Computed values

Crystal & Symmetry & Case & Method & Remark & Result & expt. \\
\hline
YHfTaO$_{6}$ & P4$_{2}$nm & - & TM & - & CBM effective mass 1.60 mₑ & - \\
Ta$_{4}$NbCN$_{4}$ & P3m1 & - & PBEsol & - & average DOS within approximately ±0.2 eV of the Fermi level 0.302 states/eV per atom; G$_{VRH}$ 234.8 GPa; VRH-averaged elastic modulus E 574.2 GPa; elastic stiffness c11 639.0 GPa; elastic stiffness c12 205.9 GPa; elastic stiffness c13 145.1 GPa & - \\
InGaN2 & P-4m2 & at 20 GPa & GLLB-SC & - & theoretical band gap 1.57 eV & In0.5Ga0.5N (alloy, wurtzite, P63mc): band gap = 1.75 eV (film, 295 K, optical absorption) \\
ordered Zr$_{3}$Se$_{0.5}$S$_{1.5}$ & Amm2 & - & rVV10 & - & ΔH$_{f}$ -1.23 eV/atom & - \\
AgNi$_{2}$Cu$_{3}$ & P6/mmm & - & HSE06 & - & ΔH$_{f}$ 0.27 eV/atom & - \\
HfNiSi & Pnma & - & PET-OMAD-S (machine-learned potential) & - & K$_{0}$ 170 GPa & - \\
InGa2AlSb4 & R3m & - & PET-MAD-S 1.6 (machine-learned potential) & - & G$_{VRH}$ 25.34 GPa; VRH-averaged elastic modulus E 64.38 GPa; elastic stiffness c11 84.18 GPa; elastic stiffness c12 29.46 GPa; elastic stiffness c13 24.98 GPa; elastic stiffness c33 93.67 GPa & - \\
Zr$_{2}$Se & P6$_{3}$/mmc & (11$\bar{2}$0) in-plane biaxial strain of +1.5%, no out-of-plane cell relaxation & PET-MAD-S 1.6 (machine-learned potential) & - & strain energy 7.526 meV per atom; average in-plane normal stress (+ tensile, − compressive) 3.630 GPa & - \\
D022 TaAl3 & I4/mmm & +1% biaxial strain in the (001) plane & EAM (force field) & - & lowest optical phonon frequency at Γ (imaginary shown as negative) 116.2 cm^-1 & - \\
Al2SeS & P2/m & - & r²SCAN & - & harmonic mean of the directional hole effective masses 0.647 mₑ & - \\
BSb & P42/mnm & - & HISS & - & theoretical minimum direct band gap 1.557 eV & - \\
NbRu & P4/nmm & - & PBEsol & - & average DOS within approximately ±0.2 eV of the Fermi level 1.027 states/eV per atom; avg. Fermi velocity v$_{F}$ 2.933 10⁵ m/s; Drude plasma energy ħω_p averaged over directions 4.885 eV; in-plane Drude plasma frequency 5.417 eV; intraband plasma energy for polarisation parallel to the c axis 3.591 eV; directionally averaged resistivity–mean free path product 8.979 10⁻¹⁶ Ω m² & - \\
MoCdInF6 & P312 & - & CAM-B3LYP & - & theoretical band gap 6.22 eV & - \\
Zr$_{3}$V$_{3}$N$_{4}$ & R32 & - & r²SCAN & doubtful & ρ$_{ph}$(300 K) in the ab plane 134.9 μΩ·cm; c-axis resistivity due to electron-phonon scattering at 300 K 167.0 μΩ·cm; electron-phonon mass enhancement parameter λ 1.234; mean free path l$_{e}$ of conduction electrons at 300 K 1.327 nm & - \\
dihafnium sulfide & P6$_{3}$/mmc & - & r2SCAN+rVV10 & doubtful & average DOS within approximately ±0.2 eV of the Fermi level 0.421 states/eV per atom & - \\
CaGe2Al2 & P4/nmm & - & HSE06 & - & average DOS within approximately ±0.2 eV of the Fermi level 0.280 states/eV per atom & - \\
GaAlAsSb & R3m & - & HSE06 & - & theoretical band gap 0.42 eV & - \\
BaAg$_{2}$Sb$_{4}$ & Fddd & - & PBEsol & - & V/N 29.3 A^3/atom & - \\
Sr$_{3}$NiO$_{4}$ & R$\bar{3}$c & - & GW (G0W0 from r2SCAN) & - & theoretical band gap 2.96 eV & - \\
ditungsten nitride & Pmmn & - & HSE06 & - & V/N 11.9 A^3/atom & - \\
Ta2SiC & P63/mmc & - & MACE-MPA-0 (machine-learned potential) & - & G$_{VRH}$ 121.0 GPa; VRH-averaged elastic modulus E 310.5 GPa; elastic stiffness c11 374.3 GPa; elastic stiffness c12 156.5 GPa; elastic stiffness c13 185.2 GPa; elastic stiffness c33 347.5 GPa & - \\
C15 NbCo$_{2}$ & - & +2% axial strain in the [111] direction & r2SCAN+SOC & - & V/N 12.5 A^3/atom & unstrained NbCo2 (Fd-3m): volume = 12.95 Å³/atom (diffraction) \\
ordered In$_{0.25}$Al$_{0.75}$As & P$\bar{4}$3m & +0.8% axial strain in the [001] direction & r²SCAN & - & theoretical band gap 1.84 eV & - \\
HfZrSnS$_{6}$ & Cm & -1% (001) biaxial strain & r2SCAN+D3(BJ) & - & lattice constant a 18.92 Å; cell length b 3.610 Å; unit-cell edge length c 5.943 Å; density 4.753 g/cc; average nearest-neighbor distance ⟨d$_{NN}$⟩ 2.521 Å; shortest Zr–neighbor distance in the first coordination shell 2.519 Å & - \\
Zr$_{4}$NiCu & P4/mmm & - & MACE-MPA-0 (machine-learned potential) & - & V/N 19.2 A^3/atom & - \\
Li2CuPS4 & I-4 & - & PET-OMAD-S+D3(BJ) (machine-learned potential) & - & G$_{VRH}$ 17.54 GPa; VRH-averaged elastic modulus E 47.39 GPa; elastic stiffness c11 71.60 GPa; elastic stiffness c12 38.26 GPa; elastic stiffness c13 48.15 GPa; elastic stiffness c33 64.83 GPa & - \\
TaMoIr$_{10}$ & C2/m & - & OFR2 & - & average DOS within approximately ±0.4 eV of the Fermi level 0.675 states/eV per atom & - \\
MoPt3 & Pm-3m & on the lattice of CrPt3 & LAK & - & net magnetic moment μ 0.55 Bohr magnetons per atom & - \\
HfTi$_{4}$S$_{3}$Se$_{7}$ & P3m1 & - & rVV10 & - & V/N 22.2 A^3/atom & - \\
Co$_{2}$NiFe$_{3}$ & C2/m & - & PBEsol & doubtful: the cell and its end members may not have kept one structure & energy relative to the composition-weighted average of NiFe and CoFe in their P4/mmm forms 53.65 meV per atom & - \\
La3AgO6 & P2/m & - & PBEsol & doubtful & ε$_{s}$ 19.4 & - \\
Zn4S3Se & P-4m2 & - & BLYP+U & - & theoretical minimum direct band gap 1.988 eV & - \\